At the DFT-r2SCAN level, KAgBi2O4 (C2) shows a mean atomic volume of 18 Å^3/atom.

At the r2SCAN+U+rVV10 level, MgNiO2 (P4/mmm) shows a net magnetic moment μ of 0.0 μB per atom.

At the r2SCAN+U level, CaFe11O16 (Pm) shows a net magnetic moment μ of 0.9 μB per atom.

At the an independent-particle absorption spectrum (r2SCAN, shifted to HSE06's gap) level, K2CaSnO4 (P2/m) (gap: HSE06, wavelength: 589, thickness: 500) shows a Vd of 33.3.

At the DFT-r2SCAN level, Sc2IrPt2Ge2 (Pbam) (ISPIN = 1) shows a B0 of 174 GPa.

According to DFT-PBE, W2Ni3Si (R-3m) has a formation enthalpy of -0.3 eV/atom.

According to r2SCAN linear response, mean field, YAcNi2O5 (P4/mmm) has a T_N^MFA (linear response) of 663 K.

At the the learned potential PET-MAD, at its own relaxed structure and not DFT's level, KBaHg3P3 (P-6c2) shows a volume after relaxation with a machine learning potential of 30.00 Å^3/atom, a MLIP formation energy (MLIP-relaxed structures) of -0.460 eV/atom and a MLIP energy above competing phases (MLIP-relaxed structures) of 107 meV per atom.

According to r2SCAN+rVV10, Rb2MgNiCl6 (P4/mmm) has a D_calc of 3.31 g/cm^3, an E_hull (compound itself excluded from the hull) of 26 meV per atom and a crystal binding energy relative to isolated atoms of 3.57 eV/atom.

At the DFT-PBE level, GdSI (Pmmn) shows a formation enthalpy of -1.8 eV/atom.

At the DFT-r2SCAN level, CeCu2Al5 (Immm) shows a D_calc of 4.85 g/cm^3, an E_hull (compound itself excluded from the hull) of -10 meV per atom, a crystal binding energy relative to isolated atoms of 4.11 eV/atom and a DOS(EF) of 0.27 per eV per atom.

According to PBE0, CsAuBr3 perovskite (I4/mmm) has a mean atomic volume of 37 Å^3/atom.

According to DFT-r2SCAN, Na11Bi4 (Pm-3m) has a D_calc of 4.14 g/cm^3, a crystal binding energy relative to isolated atoms of 1.86 eV/atom and a DOS(EF) of 0.55 per eV per atom.

According to DFT-PBE, Ta2Fe3Co (P63/mmc) has a magnetic anisotropy field μ₀H_K calculated with PBE of 7.6 T, a magnetic hardness factor in GGA-PBE of 2.29, a BH_max limit (DFT-PBE) of 103 kJ/m³ and a μ_0M (PBE) of 0.72 T.

According to r2SCAN+rVV10, KSb2O3Br (R3m) has a net magnetic moment μ of 0.0 μB per atom.

According to DFT-PBE, DyCu2Ge2 (I4/mmm) has a D_calc of 8.48 g/cm^3, an E_hull (compound itself excluded from the hull) of -34 meV per atom and a DOS(EF) of 0.24 per eV per atom.

According to r2SCAN+U, RhVF6 (R-3) has a max. atomic moment of 1.51 μ_B, a volume magnetization μ0M of 0.00 T and an energetic preference for ferromagnetism over the lowest-lying alternative ordering of -1 meV per magnetic atom.

According to DFT-HSE06, double perovskite NaLaMgWO6 (C2/m) has a calculated Eg of 4.6 eV.

At the DFT-r2SCAN level, V2CO (R-3m) shows a max. atomic moment of 0.84 μ_B, a volume magnetization μ0M of 0.00 T, an absolute DOS spin polarization at EF of 0.0 % and an energetic preference for ferromagnetism over the lowest-lying alternative ordering of -28 meV per magnetic atom.

According to DFT-r2SCAN, MnGa2 (I4/mmm) has a net magnetic moment μ of 1.1 μB per atom.

According to DFT-HSE06, LuGaTeO6 (P312) has a calculated direct gap Eg^dir of 5.39 eV, a D_calc of 7.25 g/cm^3 and an E_hull (compound itself excluded from the hull) of -15 meV per atom.

According to DFT-PBE, AgO (Fm-3m) has a net magnetic moment μ of 0.0 μB per atom.

According to DFT-HSE06, Ra2ZrO4 (I4/mmm) has a net magnetic moment μ of 0.0 μB per atom.

At the DFT-r2SCAN level, CuAl (P63/mmc) shows a D_calc of 4.86 g/cm^3, an E_hull (compound itself excluded from the hull) of 422 meV per atom, a crystal binding energy relative to isolated atoms of 3.56 eV/atom and a DOS(EF) of 0.28 per eV per atom. As measured, CuAl (body-centered orthorhombic) has a density of 5.13 g/cm³.

According to DFT-HSE06, SrCaPb (P-62m) has a calculated Eg of 0.1 eV.

According to DFT-r2SCAN, CsNaS (P4/nmm) has a D_calc of 3.41 g/cm^3 and an E_hull (compound itself excluded from the hull) of -44 meV per atom.

According to DFT-r2SCAN, Sr3Zn5Al (P-62m) has a formation enthalpy of -0.2 eV/atom.

According to DFT-HSE06, KLaSiS4 (P21/m) has a calculated Eg of 3.6 eV.

According to DFT-PBE, beta-ReO2 has a mean atomic volume of 11 Å^3/atom. In experiments on ReO2 (Pbcn), the volume is 10.41 Å³/atom (diffraction).

According to DFT-r2SCAN, Ca2Rh3Si (R-3m) has a formation enthalpy of -0.7 eV/atom.

At the DFT-r2SCAN level, Ba2BiVO6 (Cmc21) shows a D_calc of 5.56 g/cm^3, an E_hull (compound itself excluded from the hull) of 44 meV per atom and a crystal binding energy relative to isolated atoms of 5.45 eV/atom.

According to r2SCAN+U+rVV10, RbFeCl3 (C2/c) has a mean atomic volume of 25 Å^3/atom.